First-principles data

vdW-DF2 gives CaGe₂Zn₂ in I4/mmm a cell volume per atom of 22.2 Å³/atom. Measurements on it find a volume of 19.23 Å³/atom (diffraction).
HSE12 gives Zr3SiSe in Cmcm a cell volume per atom of 20.4 Å³/atom.
r2SCAN+SOC gives Y₂Si₃Al₃ in Pmmm a formation energy from the elements of -0.31 eV per atom.
r2SCAN+D3(BJ) gives γ-indium(II) selenide (under uniaxial strain of +3% in the [11̄00] direction) a cell volume per atom of 29.9 Å³/atom.
DFT-PBEsol predicts that TiW₂Ta in C2/m has a formation energy from the elements of -0.04 eV per atom.
PET-OMat-S (machine-learned potential) gives Sn₃Nb₄Zr₄Ge in Amm2 a formation energy from the elements of -0.46 eV per atom.
DFT-r2SCAN gives Tl₂MgSiTe₄ in I4̄2m (under uniaxial strain of +1.5% in the [100] direction) a strain energy per atom of 0.552 meV/atom and a σ (uniaxial, tension positive) of 0.358 GPa.
DFT-HSE06 gives HfGe2 in Cmcm (-1% uniaxial strain along [001]) a cell volume per atom of 17.7 Å³/atom. When unstrained HfGe2 (Cmcm) is measured, the volume is 18.03 Å³/atom (diffraction).
DFT-r2SCAN gives Ag3BiS4 in I-42m a formation energy from the elements of -0.11 eV per atom.
TASK gives LiLaS2 in R3m a me* of 1.14 m_e.
DFT-r2SCAN gives Cu2HgSnSe3Te in Cm (-1.5% biaxial strain in the (010) plane, other dimensions held) an average nearest-neighbor distance of 2.470 Å, a shortest Se–neighbor distance in the first coordination shell of 2.385 Å and a maximum first-shell Se–neighbour separation r_max of 2.680 Å.
WC predicts that zinc-blende SiGe in F4̄3m (under uniaxial strain of +0.75% in the [110] direction) (remark: without LO-TO splitting) has a top zone-centre optical mode of 409 1/cm. As measured, Si0.5Ge0.5 (diamond-type random alloy, Fd-3m) has a highest zone-centre phonon of 490 cm⁻¹ (film, 300 K, Raman scattering).
DFT-PBEsol gives gallium orthoniobate in I4̄ (remark: without LO-TO splitting) a top zone-centre optical mode of 1012 1/cm.
DFT-r2SCAN gives MnCu₂GeSe₃Te in Cm a min. optical phonon freq. at Γ (imag. as negative) of 52.40 1/cm.
HSE06+SOC gives Gd₃Te₂Se in P3̄m1 (remark: not the ground state) a maximum atom-resolved spin moment of 6.942 μB and a largest magnitude of the atomic orbital moment μL of 0.005 μB.
vdW-DF3-opt2 gives Sn2Si2CGe3 in Pmm2 a formation energy from the elements of 0.34 eV per atom.